According to DFT (PBEsol), AsGa6P5 (P3m1) has a volume of 20.5 Å3/atom. At the DFT (PBE) level, ordered Sn0.5Ge0.25Si0.25 (P3m1) (pressurized to 1.5 GPa) shows a volume of 28.0 Å3/atom. According to DFT (PBE), GeHf4O16SiSn2 (Pmmm) (uniaxial [010] strain of +1%) has a volume of 11.9 Å3/atom. According to PBE+D3(BJ), S2Ti (P-3m1) (biaxially strained by +3% in the (0001) plane) has a volume of 18.8 Å3/atom. When unstrained S2Ti (P-3m1) is measured, the volume is 19.14 Å³/atom (diffraction). At the WC level, O4SiTi (C2) (biaxially strained by +0.5% in the (001) plane) shows a volume of 20.7 Å3/atom. At the DFT (PBEsol) level, HfTi3O8 (C2/m) (+3% uniaxial strain along [010]) shows a volume of 10.9 Å3/atom. At the DFT (LDA) level, BaO (P4/nmm) shows a volume of 19.2 Å3/atom. At the PET-MAD-S 1.6 (machine-learned potential) level, Ba2ISb (P4/mmm) shows a volume of 44.1 Å3/atom. According to PBE+U, BaCr2O6Y (P-1) has a volume of 12.0 Å3/atom. According to DFT (PBEsol), O5TaV (Pmc21) (remark: doubtful: it relaxed to a cell whose proportions differ from the given one's by over 8%) has a volume of 15.6 Å3/atom. Measurements on O5TaV (Pnma) find a volume of 16.19 Å³/atom (diffraction). According to DFT (PBEsol), F6RbSb (R-3) has a volume of 16.5 Å3/atom. According to PBE+D3(BJ), S2Sb2Te (I4/mmm) has a volume of 25.2 Å3/atom. At the MS2 level, fluorite-type SrCl2 (Fm-3m) (started as Pbcn) shows a volume of 28.6 Å3/atom. In experiments on SrCl2 (Fm-3m), the volume is 28.30 Å³/atom (diffraction). At the r2SCAN+rVV10 level, MgO4Pb3 (P4/mmm) shows a volume of 16.8 Å3/atom. According to MACE-MPA-0 (machine-learned potential), FeMnTi2 (P4/mmm) has a volume of 13.0 Å3/atom. At the MACE-MPA-0 (machine-learned potential) level, PbCl2-type H2Yb (uniaxial [100] strain of +1%) shows a volume of 11.3 Å3/atom. Experimentally, unstrained H2Yb (Pnma) has a volume of 11.78 Å³/atom (diffraction). According to DFT (r2SCAN), Cd2SSe (P-4m2) has a volume of 27.1 Å3/atom. At the DFT (PBEsol) level, Zn3Al2O6 (R3m) shows a volume of 10.5 Å3/atom. At the SCAN level, ordered MgS0.5Te0.5 (P3m1) shows a volume of 27.6 Å3/atom. At the DFT (PBEsol) level, Fe3B (Cmcm) shows a volume of 9.3 Å3/atom. According to DFT (PBEsol), CGe3Si3Sn (Pmm2) (biaxially strained by -2.4% in the (001) plane) has a volume of 18.6 Å3/atom. At the DFT (PBE) level, ordered Ni2Si0.25Ge0.75 (P-6m2) (pressurized to 12 GPa) shows a volume of 11.1 Å3/atom. At the AM05 level, GeSi10Sn (Cm) (biaxially strained by -2% in the (100) plane) shows a volume of 20.7 Å3/atom. At the DFT (r2SCAN) level, HfO4W (Pmn21) shows a volume of 11.9 Å3/atom.